Simulation summary

r2SCAN run on Cu3ZnCr8Se16 [R3m, #160] finished: mean phonon frequency (Cu) = 141 cm-1, mean phonon frequency (Zn) = 148 cm-1, mean phonon frequency (Cr) = 211 cm-1, mean phonon frequency (Se) = 158 cm-1
r2SCAN run on BaCa2AgF8 [P-1, #2] finished: mean phonon frequency (Ag) = 138 cm-1, mean phonon frequency (Ba) = 118 cm-1, mean phonon frequency (Ca) = 205 cm-1, mean phonon frequency (F) = 248 cm-1
r2SCAN run on BaPtIrO6 [P312, #149] finished: mean phonon frequency (Ba) = 91 cm-1, mean phonon frequency (Pt) = 190 cm-1, mean phonon frequency (Ir) = 198 cm-1, mean phonon frequency (O) = 453 cm-1
r2SCAN run on TmAgSe2 [P2_12_12_1, #19] finished: mean phonon frequency (Ag) = 68 cm-1, mean phonon frequency (Tm) = 95 cm-1, mean phonon frequency (Se) = 141 cm-1
r2SCAN run on Li2BeSiS4 [I-4] finished: mean phonon frequency (Li) = 330 cm-1, mean phonon frequency (Be) = 474 cm-1, mean phonon frequency (Si) = 398 cm-1, mean phonon frequency (S) = 260 cm-1
r²SCAN+rVV10 run on mackinawite (iron(II) sulfide) [P4/nmm, #129] finished: mean phonon frequency = 231 cm-1, Debye temperature of the mean phonon frequency = 443 K, widest phonon gap = 68 cm-1, zero point energy = 42.9 meV/atom, isochoric specific heat at 298 K = 0.504 J/(g K); vs observed: Debye temperature 257 K (tetragonal anti-PbO type, single crystal, calorimetric, relaxation calorimetry)
r²SCAN+rVV10 run on Rb6O2Se [P31m, #157] finished: mean phonon frequency (Rb) = 81 cm-1, mean phonon frequency (O) = 230 cm-1, mean phonon frequency (Se) = 91 cm-1
r²SCAN+rVV10 run on zinc gallium telluride [I-42m, #121] finished: mean phonon frequency (Zn) = 139 cm-1, mean phonon frequency (Ga) = 161 cm-1, mean phonon frequency (Te) = 109 cm-1
r²SCAN+rVV10 run on AlSiTe [R-3m, #166] finished: mean phonon frequency (Al) = 286 cm-1, mean phonon frequency (Si) = 306 cm-1, mean phonon frequency (Te) = 107 cm-1
r²SCAN+rVV10 run on C8H8Cl2CoN4 [I4122] finished: mean phonon frequency (Co) = 187 cm-1, mean phonon frequency (C) = 861 cm-1, mean phonon frequency (N) = 728 cm-1, mean phonon frequency (H) = 1681 cm-1, mean phonon frequency (Cl) = 149 cm-1
r2SCAN run on Cs2Li14Pb3O14 [Immm, #71] finished: mean phonon frequency (Cs) = 77 cm-1, mean phonon frequency (Li) = 432 cm-1, mean phonon frequency (Pb) = 135 cm-1, mean phonon frequency (O) = 368 cm-1
r2SCAN run on tetragonal sodium alanate finished: mean phonon frequency (Na) = 136 cm-1, mean phonon frequency (Al) = 247 cm-1, mean phonon frequency (H) = 1029 cm-1
r²SCAN+rVV10 run on Ag2MnSnSe4 [Pmn2_1, #31] finished: mean phonon frequency = 127 cm-1, Debye temperature of the mean phonon frequency = 244 K, widest phonon gap = 12 cm-1, zero point energy = 23.6 meV/atom, isochoric specific heat at 298 K = 0.272 J/(g K)
r2SCAN run on red lead [P4_2/mbc, #135] finished: mean phonon frequency (Pb) = 103 cm-1, mean phonon frequency (O) = 360 cm-1
r²SCAN+U run on BaSr2Mn2Si4O14 [C2] finished: mean phonon frequency (Ba) = 102 cm-1, mean phonon frequency (Sr) = 140 cm-1, mean phonon frequency (Mn) = 277 cm-1, mean phonon frequency (Si) = 581 cm-1, mean phonon frequency (O) = 485 cm-1
r²SCAN+U run on honeycomb layered Na3Co2SbO6 finished: mean phonon frequency (Na) = 223 cm-1, mean phonon frequency (Co) = 207 cm-1, mean phonon frequency (Sb) = 235 cm-1, mean phonon frequency (O) = 424 cm-1